Computed values

With r2SCAN+rVV10, we obtain for rock-salt CoO [Fm-3m] a lattice constant a of 4.216 Å. Measurements on it find a = 4.26 Å (experimental column of Table I). With PET-MAD, harmonic, on a structure that the potential relaxed and DFT didn't, we obtain for anatase (TiO2) (remark: without LO-TO splitting) a highest zone-center phonon frequency of 606 cm-1. In the lab, it shows a highest zone-centre phonon of 639 cm⁻¹ (anatase, powder, Raman).